HSE06 with spin–orbit coupling gives electrons in PdB2O4 [I-42d] a Seebeck coefficient at 900 K and a carrier concentration of 1e+18 cm⁻³ of -691 uV/K, a Seebeck coefficient at 900 K and a carrier concentration of 1e+19 cm⁻³ of -493 uV/K, a Seebeck coefficient at 900 K and a carrier concentration of 1e+20 cm⁻³ of -296 uV/K and a Seebeck coefficient at 900 K and a carrier concentration of 1e+21 cm⁻³ of -110 uV/K. r2SCAN with spin–orbit coupling predicts that electrons as charge carriers in lutetium niobate [C2/m] has a Seebeck coefficient at 900 K and a carrier concentration of 1e+18 cm⁻³ of -683 uV/K, a Seebeck coefficient at 900 K and a carrier concentration of 1e+19 cm⁻³ of -485 uV/K, a Seebeck coefficient at 900 K and a carrier concentration of 1e+20 cm⁻³ of -289 uV/K and a Seebeck coefficient at 900 K and a carrier concentration of 1e+21 cm⁻³ of -110 uV/K. r²SCAN gives NiInCr4Se8 [F-43m] (at 600 K) a phonon frequency below which 50% of the heat is carried for a grain size of 100 nm of 54 cm^-1 and a phonon frequency below which 90% of the heat is carried for a grain size of 100 nm of 127 cm^-1. r²SCAN gives Sr3V2O3S4 [P63] a V/N of 19.9 Å³/atom. HSE06 with spin–orbit coupling gives electrons as charge carriers in Ba2Sb2O2Se3 [C2/m] a Seebeck coefficient at 600 K and a carrier concentration of 1e+18 cm⁻³ of -618 uV/K, a Seebeck coefficient at 600 K and a carrier concentration of 1e+19 cm⁻³ of -420 uV/K, a Seebeck coefficient at 600 K and a carrier concentration of 1e+20 cm⁻³ of -220 uV/K and a Seebeck coefficient at 600 K and a carrier concentration of 1e+21 cm⁻³ of -26 uV/K. r2SCAN+U predicts that MnSb2O4 [P42/mbc] has a F_vib(50 K) of 56 meV atom⁻¹, a F_vib(100 K) of 53 meV atom⁻¹, a F_vib(200 K) of 39 meV atom⁻¹, a F_vib(298 K) of 17 meV atom⁻¹, a F_vib(600 K) of -88 meV atom⁻¹ and a F_vib(1000 K) of -283 meV atom⁻¹. r²SCAN gives LaZnSbO [P4/nmm] (300 K) a frequency at 50% cumulative lattice thermal conductivity of 51 cm^-1 and a frequency at 90% cumulative lattice thermal conductivity of 304 cm^-1. r2SCAN+rVV10 predicts that GaAl2Sb3 [Cc] (300 K) has a phonon frequency below which 50% of the heat is carried for a grain size of 100 nm of 64 cm^-1 and a phonon frequency below which 90% of the heat is carried for a grain size of 100 nm of 115 cm^-1. r2SCAN with spin–orbit coupling gives electrons in Ba3Bi2O8 [R-3m] a Seebeck coefficient at 900 K and a carrier concentration of 1e+18 cm⁻³ of -523 uV/K, a Seebeck coefficient at 900 K and a carrier concentration of 1e+19 cm⁻³ of -327 uV/K and a Seebeck coefficient at 900 K and a carrier concentration of 1e+20 cm⁻³ of -151 uV/K. r²SCAN predicts that Ba2Ag2SeSF2 [P4mm] has a most intense Raman peak of 66 cm^-1, a percentage of the total Raman spectral area in the strongest line of 38, an absolute Raman scattering efficiency of the strongest line of 390 ×10⁻⁹ per cm per sr, a total Raman efficiency S_tot of 1000 ×10⁻⁹ per cm per sr and an average electronic dielectric constant of 4.88. r²SCAN predicts that Ti3Mn2Pt [P4/mmm] has a T_c (μ* = 0.10) of 0.00 K and a T_c (μ* = 0.16) of 0.00 K. When PbS (Fm-3m) is measured, the refractive index is 3.91 (average index, visible light). When PbS (phase not stated) is measured, the electronic permittivity is 17.2 (optical frequency). r2SCAN and r2SCAN+rVV10 gives lead sulfide [I4/mmm] an electronic part of the relative permittivity (ε_el) of 10.1, an ε_ionic of 143, a refractive index (RI) of 3.18, a birefringence Δn of 0.839, a below-gap reflectance of 0.272 and an electronic polarizability α_e of 10.2 Å³ per formula unit. r²SCAN predicts that MnGaAl3 [Imma] has an enthalpy of formation of -0.08 eV atom⁻¹. r²SCAN predicts that ZrCoSn [P-62m] has an average frequency weighted by the Zr partial VDOS of 158 cm^-1, an average frequency weighted by the Co partial VDOS of 183 cm^-1 and an average frequency weighted by the Sn partial VDOS of 150 cm^-1. r2SCAN+U predicts that Ca3CoScO6 [R-3c] has an rms atomic displacement of calcium per Cartesian direction at 298 K of 0.072 Å, an rms atomic displacement of cobalt per Cartesian direction at 298 K of 0.053 Å, an rms atomic displacement of scandium per Cartesian direction at 298 K of 0.060 Å and an rms atomic displacement of oxygen per Cartesian direction at 298 K of 0.075 Å. When Cs2NaVO4 (P21/m) is measured, the volume is 20.14 Å³/atom (diffraction). r²SCAN predicts that Cs2NaVO4 [P21/m] has a V/N of 19.4 Å³/atom.